Simulation summary

N2ScV (space group R-3m) | DFT (r2SCAN) | volume 10.0 Å³ per atom
CdIr2Pt2Th5 (space group P2/m) | DFT (r2SCAN) | volume 24.6 Å³ per atom
GaO2Sr3 (space group I4mm) | DFT (r2SCAN) | volume 21.2 Å³ per atom
GeS2 (space group F222) | hybrid DFT (HSE06) | volume 54.0 Å³ per atom; vs experiment: GeS2 (I-42d): volume = 22.88 Å³/atom (diffraction)
MnSb3 (space group Im-3) | DFT (r2SCAN) | volume 27.9 Å³ per atom
Bi2Ir3Ta3 (space group P-1) | r²SCAN+rVV10 | volume 20.6 Å³ per atom
CO2 (space group P42/mnm) | DFT (r2SCAN) | volume 14.7 Å³ per atom; vs experiment: CO2 (Pa-3): volume = 14.82 Å³/atom (150 K, diffraction)
YMnO2(BO3) (space group P-1) | r²SCAN+U | volume 10.8 Å³ per atom
Ge2Mn2Na (space group I4/mmm) | DFT (r2SCAN) | volume 18.8 Å³ per atom
N5TaY2Zn2 (space group P2_1/m) | r²SCAN+rVV10 | volume 13.4 Å³ per atom
Al2C2Cr3LiO12 (space group R-3) | DFT (r2SCAN) | volume 9.4 Å³ per atom
Hf2WO7 (space group P-1) | r²SCAN+rVV10 | volume 12.2 Å³ per atom
AgO5RuTa (space group P2_1/c) | DFT (r2SCAN) | volume 11.9 Å³ per atom
Bi4GaYZn3 (space group P-3) | r²SCAN+rVV10 | volume 25.8 Å³ per atom
Be2AlP5 (space group I-4) | LAK | volume 17.2 Å³ per atom
Al12O33W5 (space group R-3) | DFT (r2SCAN) | volume 9.2 Å³ per atom